Sn incorporated on the Sb sublattice (SnSb) in Bi1 Ge1 S4 Sb1 [R3m] (1 out of 4) was studied in r2SCAN+rVV10, where its calculated maximum bandgap in the neighbourhood of the Fermi energy equals 0.393 eV and its calculated occupied-unoccupied gap equals 0.000 eV. Within DFT-PBE, a neutral Cl vacancy in Ba2CuO2Cl [R-3m] (24-atom cell) is found to have a calculated maximum bandgap in the neighbourhood of the Fermi energy of 1.427 eV and a calculated occupied-unoccupied gap of 0.000 eV. Si incorporated on the Sb sublattice (SiSb) in Al2 As1 Sb1 [R3m] (25% Si doping) was studied in DFT-PBEsol, where its calculated maximum bandgap in the neighbourhood of the Fermi energy equals 0.365 eV and its calculated occupied-unoccupied gap equals 0.000 eV. α-MgCl2 [R-3m] (under +2% of biaxial strain in the (0001) plane) was studied in HSE06@PBE, where its calculated maximum bandgap in the neighbourhood of the Fermi energy equals 6.667 eV and its calculated occupied-unoccupied gap equals 6.667 eV. In the lab, unstrained MgCl2 (R-3m) shows a band gap of 9.2 eV. Mo1 S2 Se2 W1 [P-6m2] was studied in HSEsol, where its calculated maximum bandgap in the neighbourhood of the Fermi energy equals 0.907 eV and its calculated occupied-unoccupied gap equals 0.907 eV. In the lab, Mo1 S2 Se2 W1 (alloy, P63/mmc) shows an optical gap of 1.74 eV (nanostructure, UV-Vis absorbance). Within PBEsol0, Al1 Ga2 N6 Sc3 [Cm] is found to have a calculated maximum bandgap in the neighbourhood of the Fermi energy of 3.993 eV and a calculated occupied-unoccupied gap of 3.993 eV. A neutral Se vacancy (VSe) (site 2 of 3) in S1 Se3 W2 [Pmn2_1] (24 atoms per supercell) was studied in DFT-HSE06, where its calculated maximum bandgap in the neighbourhood of the Fermi energy equals 1.098 eV and its calculated occupied-unoccupied gap equals 1.098 eV. Bi substituting for Zr in Mg2Zr3O8 [P63mc] (1 in 6) was studied in DFT-PBE, where its calculated maximum bandgap in the neighbourhood of the Fermi energy equals 2.448 eV and its calculated occupied-unoccupied gap equals 0.000 eV.